Calculated properties

At the r²SCAN+rVV10 level, FeHfTe (F-43m) shows a magnetic moment of 0.00 μB/atom.
According to the study of adsorption in HSE06 (starting from r²SCAN's structures), the (100) surface of Sr2LaTaO6 (P21/c) has an adsorption energy of H by HSE06 of 0.71 eV.
According to HSE, KScSe2 (R-3m) has a magnetic moment of 0.00 μB/atom.
At the RPBE level, FeCo2Si3 (Cmmm) (compare: mixture) shows a volume in RPBE of 10.96 Å³ per atom, a formation energy in RPBE of -0.373 eV per atom and a largest moment on an atom in RPBE of 0.80 μB.
According to r²SCAN for the defects, against the other code's G0W0 band edges, pseudobrookite Sc2TiO5 has a p-type doping limit above G0W0's valence-band top of 2.76 eV and a n-type doping limit below G0W0's conduction-band bottom of 0.74 eV.
At the r²SCAN+rVV10 level, the ordered Ba2AgAsSe0.5S0.5 (10-10) surface (P-3m1) shows an ionization potential of 3.41 eV.
At the r²SCAN level, the (001) surface of Sc2Zr17Cu6Ga3Si25S4 (Amm2) (slab: large) shows an adsorption energy of CO by r2SCAN of -0.84 eV.
At the r²SCAN level, a neutral vacancy on the Se sublattice (V_{Se}) in K2Sc3InSe6 (C2/m) shows a change of the net moment by a vacancy of 0.00 μB.
At the r²SCAN+rVV10 level, the PdGe2Te2I2Br2 (0001) surface (P-3m1) shows a surface energy of 0.12 J/m2.
At the r²SCAN level, the (102) surface of RhPdP (Pnma) shows a surface energy of 1.57 J/m2.
At the r²SCAN level, Ba6Pb2Ti3SnO18 (Cm) shows a formation energy of -2.73 eV/atom.
At the DFT-LDA level, K5Ba3Bi4Hf4O24 (P-43m) shows a shear modulus of 93 GPa and a Young's modulus of 232 GPa.
At the r²SCAN level, the (01-12) surface of Sr3AlHfTaO9 (P3c1) shows a surface energy of 1.35 J/m2.
According to r²SCAN, ZrCo2GaAl4 (I4/mmm) (remark: the magnetic order is undecided) has a magnetic moment of 0.06 μB/atom.
Experiment gives MnSe (F-43m) a band gap of 3.4 eV (film). According to HSE, zinc-blende manganese monoselenide (F-43m) has a theoretical band gap of 3.30 eV.
According to r²SCAN, FeIr3 (Pm-3m) has a volume of 13.8 Å³/atom.